{"compound": "orthorhombic Ru", "space_group": "No. 63", "experiment": "Ru (P63/mmc): volume 13.55 Å³/atom (diffraction)", "method": "SevenNet-0 (machine-learned potential)", "mean atomic volume [Å^3/atom]": 13.9}
{"compound": "triclinic O8TaTi2V", "space_group": "No. 1", "method": "DFT (PBE)", "mean atomic volume [Å^3/atom]": 11.0}
{"compound": "rhombohedral Sb3Se8", "space_group": "No. 148", "method": "PET-OMAD-S (machine-learned potential)", "mean atomic volume [Å^3/atom]": 25.3}
{"compound": "2H-WS2", "space_group": "P63/mmc", "experiment": "volume 17.68 Å³/atom (diffraction)", "method": "rev-vdW-DF2", "mean atomic volume [Å^3/atom]": 18.0}
{"compound": "trigonal Al2Co3Fe", "space_group": "No. 164", "method": "PET-OMat-S (machine-learned potential)", "mean atomic volume [Å^3/atom]": 11.6}
{"compound": "VCrP2Se8", "space_group": "C2", "method": "rVV10", "mean atomic volume [Å^3/atom]": 24.2}
{"compound": "monoclinic ordered HgS0.5Se0.5", "space_group": "No. 8", "method": "PET-OMAD-S (machine-learned potential)", "mean atomic volume [Å^3/atom]": 27.0}
{"compound": "SrAgCuSi", "space_group": "R3m", "method": "PET-MAD-S 1.6 (machine-learned potential)", "mean atomic volume [Å^3/atom]": 21.4}
{"compound": "mackinawite (FeS)", "space_group": "No. 129", "experiment": "volume 17.03 Å³/atom (298 K, diffraction)", "method": "rVV10", "mean atomic volume [Å^3/atom]": 16.4}
{"compound": "β-ClCu", "experiment": "volume 21.25 Å³/atom (diffraction)", "method": "PET-OMAD-S+D3(BJ) (machine-learned potential)", "mean atomic volume [Å^3/atom]": 17.8}
{"compound": "L10 CuPd", "space_group": "P4/mmm", "experiment": "CuPd (Pm-3m): volume 13.34 Å³/atom (diffraction)", "method": "MEAM (force field)", "mean atomic volume [Å^3/atom]": 12.7}
{"compound": "orthorhombic MoSi6W2", "space_group": "No. 21", "method": "DFT (PBEsol)", "mean atomic volume [Å^3/atom]": 13.3}
{"compound": "triclinic Ag4Cl5Na", "space_group": "No. 2", "method": "MACE-MPA-0 (machine-learned potential)", "mean atomic volume [Å^3/atom]": 22.4}
{"compound": "trigonal K6O5S", "space_group": "No. 157", "method": "DFT (PBE)", "mean atomic volume [Å^3/atom]": 20.9}
{"compound": "MnCoSn", "space_group": "P63/mmc", "method": "DFT (PBEsol)", "mean atomic volume [Å^3/atom]": 14.0}
{"compound": "monoclinic ordered Hg0.25Zn0.75S", "space_group": "No. 8", "method": "SevenNet-0 (machine-learned potential)", "mean atomic volume [Å^3/atom]": 21.8}
{"compound": "monoclinic Al3BGa2Sb6", "space_group": "No. 8", "method": "PET-OMAD-S (machine-learned potential)", "mean atomic volume [Å^3/atom]": 26.7}
{"compound": "BeSnAs2", "space_group": "R3m", "method": "DFT-LDA", "mean atomic volume [Å^3/atom]": 21.6}
{"compound": "cubic CrO4Re", "space_group": "No. 215", "experiment": "CrO4Re (C2/m): volume 10.23 Å³/atom (diffraction)", "method": "r2SCAN meta-GGA", "mean atomic volume [Å^3/atom]": 14.0}
{"compound": "trigonal ordered Sc0.5Ga0.5N", "space_group": "No. 156", "method": "PET-OMAD-S (machine-learned potential)", "mean atomic volume [Å^3/atom]": 12.8}
{"compound": "monoclinic O2Zr", "space_group": "No. 14", "experiment": "volume 11.70 Å³/atom (diffraction)", "method": "r2SCAN meta-GGA", "mean atomic volume [Å^3/atom]": 11.8}
{"compound": "hexagonal FeNiSn2", "space_group": "No. 191", "method": "DFT-LDA", "mean atomic volume [Å^3/atom]": 16.5}
{"compound": "beta-Sn3N4", "space_group": "P63/m", "method": "MACE-MPA-0+D3(BJ) (machine-learned potential)", "mean atomic volume [Å^3/atom]": 16.8}
{"compound": "orthorhombic CoFe2NV", "space_group": "No. 47", "method": "DFT (PBEsol)", "remark": "doubtful", "mean atomic volume [Å^3/atom]": 10.3}